## AlAs (aluminium arsenide)
BEEF-vdW results
transverse optical phonon frequency at the Γ point: 346 cm-1
expt.: zone-centre TO phonon 362 cm⁻¹ (300 K)

## antifluorite dimagnesium germanide (space group Fm-3m, no. 225)
rev-vdW-DF2 results
bulk modulus B_0: 52 GPa
expt.: bulk modulus 54.6 GPa (Voigt average from measured stiffnesses)

## LiBaB9O15 (space group R-3c, no. 167)
PBE results
formation energy per atom: -2.53 eV atom⁻¹

## Ca5(BO3)3F (space group Cm, no. 8)
PBE results
mean atomic volume: 12.9 Å3/atom
expt.: volume 12.59 Å³/atom (diffraction)

## hexagonal Laves phase LaOs2
r²SCAN0 results
unit-cell parameter a: 5.269 Å
lattice parameter c: 9.446 Å
expt.: a = 5.419, c = 9.083 Å (MgZn2 type (C14))

## orthorhombic zinc monoarsenide
vdW-DF-cx results
calculated energy band gap: 0.24 eV
expt.: band gap 0.9 eV (diffuse reflectance)

## Ba2SmInTe5 (space group Cmc2_1, no. 36), cell and ions relaxed in r2SCAN+rVV10
r²SCAN0 results
remark: 4f levels left out
calculated energy band gap: 2.19 eV

## Cs2HgSe2 (space group Pbam, no. 55)
vdW-DF-cx results
unit-cell parameter a: 8.210 Å
length of lattice vector b: 10.253 Å
lattice parameter c: 4.724 Å
expt.: a = 8.185, b = 10.33, c = 4.711 Å (single crystal, 100 K, single-crystal X-ray diffraction, on the paper's own axes)

## orthorhombic osmium diboride (space group Pmmn, no. 59)
rVV10 results
bulk modulus B_0: 300 GPa
expt.: bulk modulus 343 GPa (equation of state)

## Pb2MnO4 (space group P-42_1c, no. 114), DFT+U geometry obtained with the r2SCAN functional
HISS results
calculated energy band gap: 2.86 eV

## stannite Cu2CdSnSe4 (space group I-42m)
B3LYP results
calculated energy band gap: 0.79 eV
expt.: band gap 0.89 eV (tetragonal)

## β-iron disilicide
r²SCAN+D4 results
longitudinal sound speed: 8.87 km/s
transverse sound velocity v_t: 5.43 km/s
Debye temp.: 777 K
expt.: Debye temperature 630 K (0 K, calorimetric, heat capacity)

## zinc blende aluminum monophosphide (space group F-43m, no. 216)
optB86b-vdW results
mean atomic volume: 20.7 Å3/atom

## orthorhombic perovskite NaOsO3
r²SCAN0 results
unit-cell parameter a: 5.343 Å
length of lattice vector b: 7.520 Å
lattice parameter c: 5.287 Å
expt.: a = 5.384, b = 7.58, c = 5.328 Å (synchrotron powder XRD, on the paper's own axes)

## BiMg2VO6 (space group Pnma, no. 62)
r²SCAN+D3 results
high-frequency dielectric constant ε_∞: 3.81

## ScF3 (scandium(III) fluoride) (space group Pm-3m, no. 221)
LDA results
bulk modulus B_0: 107 GPa
expt.: bulk modulus 60 GPa (powder, high-pressure diffraction in silicone oil)

## Gd3Ga5O12 (GGG) (space group Ia-3d, no. 230)
LDA results
longitudinal sound speed: 6.34 km/s
transverse sound velocity v_t: 3.41 km/s
Debye temp.: 503 K
expt.: longitudinal speed of sound 6.393 km/s (garnet, single crystal, 298 K, Hill average of single-crystal constants, adiabatic, ultrasonic pulse), transverse speed of sound 3.529 km/s (garnet, single crystal, 298 K, Hill average of single-crystal constants, adiabatic, ultrasonic pulse), Debye temperature 520 K

## LiSrBO3 (space group P21/c), on the r2SCAN structure
G₀W₀@PBE results
calculated min. direct gap: 7.49 eV

## D03 Fe3Ga (space group Fm-3m)
BLYP results
remark: from a calculation that gave no moduli
C11: 115 GPa
C12: 139 GPa
C13: 139 GPa
C33: 115 GPa
C44: 95.2 GPa
C66: 95.2 GPa

## La4Cu6MnS10 (space group P-1, no. 2)
PBE+U results
mean atomic volume: 19.6 Å3/atom
expt.: volume 19.36 Å³/atom (diffraction)

## crednerite CuMnO2
BEEF-vdW results
μ_spin(Mn): 3.22 Bohr magnetons
expt.: ordered moment 3.03 μB (for Mn, 4 K, neutron powder diffraction)

## Ruddlesden-Popper Ba3Zr2S7 (space group P4_2/mnm, no. 136)
RPBE results
formation energy per atom: -1.84 eV atom⁻¹

## orthorhombic barium dihydride
optB86b-vdW results
mean atomic volume: 18.0 Å3/atom
expt.: volume 18.54 Å³/atom (diffraction)

## Fe2VSn (space group Fm-3m)
PBEsol results
mean atomic volume: 13.0 Å3/atom
expt.: volume 13.23 Å³/atom (diffraction)

## LiF (lithium fluoride)
vdW-DF3-opt2 results
bulk modulus B_0: 73 GPa
expt.: bulk modulus 65 GPa

## Co3O4 (space group Fd-3m)
PBE0 results
unit-cell parameter a: 8.054 Å
expt.: a = 8.126 Å (spinel)

## BaIrO3 (barium iridium trioxide) (space group Pm-3m, no. 221)
r²SCAN+D3 results
μ_spin(Ir): 0.25 Bohr magnetons

## CaTaO2N (calcium tantalum oxynitride) (space group Pmc2_1, no. 26)
BEEF-vdW results
formation energy per atom: -2.42 eV atom⁻¹

## RbAg2SbS4 (space group P3_221, no. 154)
B3LYP results
calculated energy band gap: 2.00 eV

## NdAlGe (space group I4_1md, no. 109)
PBE results
longitudinal sound speed: 4.93 km/s
transverse sound velocity v_t: 2.94 km/s
Debye temp.: 342 K

## cubic Laves phase LaRh2
AM05 results
mean atomic volume: 18.1 Å3/atom
expt.: volume 18.49 Å³/atom (diffraction)

## scheelite zirconium orthogermanate
vdW-DF2 results
bulk modulus B_0: 183 GPa
expt.: bulk modulus 238 GPa (high-pressure angle-dispersive powder X-ray diffraction)